At the PBEsol level, SnSi3 [R3m] (+1.5% biaxial strain in the (0001) plane) shows an a of 4.095 Å, a c lattice constant of 19.73 Å, a mass density of 3.528 g cm⁻³, a mean distance to the closest neighbouring atom of 2.424 Å, a shortest Si–neighbor distance in the first coordination shell of 2.344 Å and a first-shell Si bond distance (max.) of 2.600 Å.
According to PBEsol, 2H-SiGe (+2% (0001) biaxial strain) has an a of 3.977 Å, a c lattice constant of 6.402 Å, a mass density of 3.814 g cm⁻³, a mean distance to the closest neighbouring atom of 2.416 Å, a shortest Ge–neighbor distance in the first coordination shell of 2.416 Å and a first-shell Ge bond distance (max.) of 2.427 Å.
At the r2SCAN+rVV10 level, Mo4S3Te5 [Cm] shows an a of 28.25 Å, a lattice parameter b of 3.397 Å, a c lattice constant of 5.870 Å, a mass density of 6.702 g cm⁻³, a mean distance to the closest neighbouring atom of 2.533 Å and a β (conventional cell) of 100.4 °.
At the PBE level, La1 O6 Sc2 Y1 [Pm, monoclinic] (at p = 4.5 GPa) shows an a of 5.944 Å, a lattice parameter b of 3.610 Å, a c lattice constant of 6.203 Å, a mass density of 5.169 g cm⁻³, a mean distance to the closest neighbouring atom of 2.124 Å and a shortest Sc–neighbor distance in the first coordination shell of 1.949 Å.
According to PBE+D3(BJ), NbSSe [P-6m2] (P-6m2 order with 30% unlike pairs) has an a of 3.360 Å, a c lattice constant of 12.18 Å, a mass density of 5.689 g cm⁻³ and a mean distance to the closest neighbouring atom of 2.528 Å.
At the PBEsol level, Hf1 N4 Zr3 [R-3m, rhombohedral] shows an a of 3.206 Å, a c lattice constant of 31.52 Å, a mass density of 9.025 g cm⁻³, a mean distance to the closest neighbouring atom of 2.258 Å, a shortest Hf–neighbor distance in the first coordination shell of 2.237 Å and a first-shell Hf bond distance (max.) of 2.237 Å.
At the PBEsol level, La2 O6 Sn1 Zn1 [P4/mmm, tetragonal] shows an a of 3.981 Å, a c lattice constant of 8.111 Å, a mass density of 7.208 g cm⁻³ and a mean distance to the closest neighbouring atom of 2.128 Å.
According to PBE, Ga8 P7 Sb1 [Cm, monoclinic] ([010] axis strained uniaxially by +1.5%) has an a of 26.82 Å, a lattice parameter b of 4.002 Å, a c lattice constant of 6.798 Å, a mass density of 4.217 g cm⁻³, a mean distance to the closest neighbouring atom of 2.400 Å and a shortest P–neighbor distance in the first coordination shell of 2.339 Å.
At the PBE+U level, Rb2LiFeF6 [R-3m] shows an a of 5.984 Å and a c lattice constant of 29.21 Å. When it is measured, a = 5.88, c = 28.79 Å (12-layer polytype, structure refinement).
According to r2SCAN, Al5 In1 N6 [P4/mmm, tetragonal] has an a of 2.961 Å, a c lattice constant of 12.52 Å, a mass density of 5.052 g cm⁻³ and a mean distance to the closest neighbouring atom of 1.988 Å.
According to PBEsol, HgS [P63mc] (at 12 GPa) has an a of 3.967 Å, a c lattice constant of 13.05 Å, a mass density of 8.689 g cm⁻³, a mean distance to the closest neighbouring atom of 2.432 Å and a mean bond length between the Hg site and its 4 nearest neighbours of 2.435 Å. In experiments on HgS (phase not stated) at ambient pressure, the density is 8.1 g/cm³.
According to PBEsol, tetragonal zinc phosphide has an a of 7.982 Å, a c lattice constant of 11.21 Å, a mass density of 4.798 g cm⁻³, a mean distance to the closest neighbouring atom of 2.343 Å, a shortest P–neighbor distance in the first coordination shell of 2.317 Å and a first-shell P bond distance (max.) of 2.550 Å. Experiment gives it a = 8.09, c = 11.45 Å (tetragonal) and a density of 4.55 g/cm³ (tetragonal D5_9 type).
According to PBEsol, Ag4 Au1 [R-3m, rhombohedral] has an a of 2.873 Å, a c lattice constant of 34.99 Å, a mass density of 12.51 g cm⁻³ and a mean distance to the closest neighbouring atom of 2.856 Å.
At the PBEsol level, Bi1 Zn1 [Pbca, orthorhombic] (+1.6% (001) biaxial strain) shows an a of 6.482 Å, a lattice parameter b of 8.071 Å, a c lattice constant of 8.171 Å, a mass density of 8.526 g cm⁻³, a mean distance to the closest neighbouring atom of 2.696 Å and a shortest Bi–neighbor distance in the first coordination shell of 2.742 Å.
At the PBEsol level, C3 Ge2 Si3 Sn2 [R3m, rhombohedral] shows an a of 3.251 Å, a c lattice constant of 52.67 Å, a mass density of 5.197 g cm⁻³ and a mean distance to the closest neighbouring atom of 2.125 Å.
At the PBEsol level, Cd1 Mg1 S3 Zn1 [P3m1, trigonal] shows an a of 3.679 Å, a c lattice constant of 9.041 Å, a mass density of 4.673 g cm⁻³ and a mean distance to the closest neighbouring atom of 2.577 Å.
At the PBE level, Ba2 Br2 Co1 S2 [I4/mmm, tetragonal] (ferromagnetic) shows an a of 4.648 Å, a c lattice constant of 18.11 Å, a mass density of 4.732 g cm⁻³ and a mean distance to the closest neighbouring atom of 2.876 Å.
At the PBE+U level, MnSeO4F [Pnma] shows an a of 7.630 Å, a lattice parameter b of 6.370 Å and a c lattice constant of 8.027 Å.
At the PBE+D3(BJ) level, WMo4S10 [Cm] shows an a of 15.06 Å, a lattice parameter b of 3.153 Å, a c lattice constant of 10.90 Å, a mass density of 5.713 g cm⁻³, a mean distance to the closest neighbouring atom of 2.399 Å and a β (conventional cell) of 93.83 °.
According to r2SCAN, O5 Ti1 W1 [I4mm, tetragonal] (at p = 4 GPa) has an a of 5.126 Å, a c lattice constant of 9.023 Å, a mass density of 4.367 g cm⁻³, a mean distance to the closest neighbouring atom of 1.836 Å, a shortest Ti–neighbor distance in the first coordination shell of 1.844 Å and a first-shell Ti bond distance (max.) of 1.874 Å.
According to PBEsol, MgScAlO4 [R3m] (at 8 GPa) has an a of 3.199 Å, a c lattice constant of 24.46 Å, a mass density of 3.683 g cm⁻³, a mean distance to the closest neighbouring atom of 1.902 Å, a shortest Al–neighbor distance in the first coordination shell of 1.830 Å and a first-shell Al bond distance (max.) of 1.850 Å.
According to PBE, gamma′-Fe4C (spin-unpolarized) has an a of 3.696 Å, a mass density of 7.739 g cm⁻³ and a mean distance to the closest neighbouring atom of 2.001 Å.
At the PBEsol level, B2 N3 Sc1 [C2/m, monoclinic] shows an a of 11.15 Å, a lattice parameter b of 2.598 Å, a c lattice constant of 7.797 Å, a mass density of 3.412 g cm⁻³, a mean distance to the closest neighbouring atom of 1.565 Å and a β (conventional cell) of 110.6 °.
According to PBE, Ag1 Cu1 Na2 O4 [Amm2, orthorhombic] (+1% (100) biaxial strain) has an a of 5.653 Å, a lattice parameter b of 3.774 Å, a c lattice constant of 11.25 Å, a mass density of 3.892 g cm⁻³, a mean distance to the closest neighbouring atom of 2.017 Å and a shortest Na–neighbor distance in the first coordination shell of 2.373 Å.